DFT results

With HSE06, we obtain for monoclinic Ba₂LaBiO₆ [C2/m] a cell volume per atom of 17 Å³/atom.
With HSE06, we obtain for tetragonal Ag₁₆BiAl₇B₈O₃₂ [I4̄] a cell volume per atom of 11 Å³/atom.
With r2SCAN, we obtain for orthorhombic LiPd₂Bi₂ [Immm] a cell volume per atom of 20 Å³/atom.
Calculations on hexagonal Fe₂Ge₃O₈ [P6₃mc] with HSE06 yield a cell volume per atom of 11 Å³/atom.
Calculations on orthorhombic In₃PS₃ [Pmn2₁] with r²SCAN+rVV10 yield a cell volume per atom of 26 Å³/atom.
Calculations on tetragonal Gd₄Si₂O₇Se₃ [I4₁/amd] with r2SCAN yield a cell volume per atom of 16 Å³/atom.
With r²SCAN+rVV10, we obtain for tetragonal Sr₈Sb₅I [I4̄] a cell volume per atom of 36 Å³/atom.
With r2SCAN, we obtain for Y2InN [P63/mmc] a cell volume per atom of 21 Å³/atom.
Calculations on AgHg2AlSe4 [I-4] with r²SCAN+rVV10 yield a cell volume per atom of 27 Å³/atom.
Calculations on CaPd3Bi2 [C2/m] with r2SCAN yield a cell volume per atom of 22 Å³/atom.
With r2SCAN, we obtain for rhombohedral Ba₃TeO₆ [R3̄] a cell volume per atom of 17 Å³/atom.
Calculations on rhombohedral GdSbTe₃ [R3m] with r²SCAN+rVV10 yield a cell volume per atom of 34 Å³/atom.
With r2SCAN, we obtain for triclinic ordered Sr₀.₈₇₅Ca₀.₁₂₅CrO₄ [P1] a cell volume per atom of 14 Å³/atom.
With r²SCAN0, we obtain for cubic Sr₂₆MnO₂₇ [Fm3̄m] a cell volume per atom of 17 Å³/atom.
Calculations on tetragonal CaPbTe₂ [I4₁/amd] with r²SCAN+rVV10 yield a cell volume per atom of 33 Å³/atom.
Calculations on monoclinic AuSc₇B₂₄O₄₈ [C2] with r2SCAN yield a cell volume per atom of 11 Å³/atom.
Calculations on tetragonal NdCu₂Ge₂ [I4/mmm] with r2SCAN yield a cell volume per atom of 17 Å³/atom.
With r2SCAN, we obtain for TiV2S3 [Pnma] (no spin) a cell volume per atom of 14 Å³/atom.
With r2SCAN, we obtain for CaHf4N6 [C2/m] a cell volume per atom of 14 Å³/atom.
With r2SCAN, we obtain for orthorhombic K₃Au₅Pb [Imma] a cell volume per atom of 26 Å³/atom.
With r2SCAN, we obtain for orthorhombic CaIrCu [Imma] a cell volume per atom of 17 Å³/atom.
Calculations on trigonal La₆Ir₂Ag [P3̄1m] with r2SCAN yield a cell volume per atom of 36 Å³/atom.
With r2SCAN, we obtain for triclinic MnZr₇O₁₆ [P1] a cell volume per atom of 12 Å³/atom.
Calculations on InSn2S4 [Cmmm] with r²SCAN+rVV10 yield a cell volume per atom of 24 Å³/atom.
Calculations on Zn15Ge17O48 [R3] (no spin) with r²SCANh yield a cell volume per atom of 10 Å³/atom.
With r2SCAN, we obtain for FeGa4Al [I4/mcm] a cell volume per atom of 16 Å³/atom.
Calculations on SrCrF4 [I4/mcm] with r²SCAN+U yield a cell volume per atom of 15 Å³/atom. When it is measured, the volume is 14.64 Å³/atom (diffraction).
Calculations on cubic perovskite KBiO₃ with r²SCAN+rVV10 yield a cell volume per atom of 15 Å³/atom.
With r²SCAN+rVV10, we obtain for O3-LiCrO₂ a cell volume per atom of 9 Å³/atom. Experiment gives it a volume of 8.76 Å³/atom (diffraction).
With r2SCAN, we obtain for monoclinic Ag₂MgSiSe₃S [Cm] a cell volume per atom of 24 Å³/atom.
With r2SCAN, we obtain for LiCaGaF6 [P-31c] a cell volume per atom of 12 Å³/atom.
Calculations on orthorhombic SnIrSe [Pbca] with optB86b-vdW yield a cell volume per atom of 20 Å³/atom.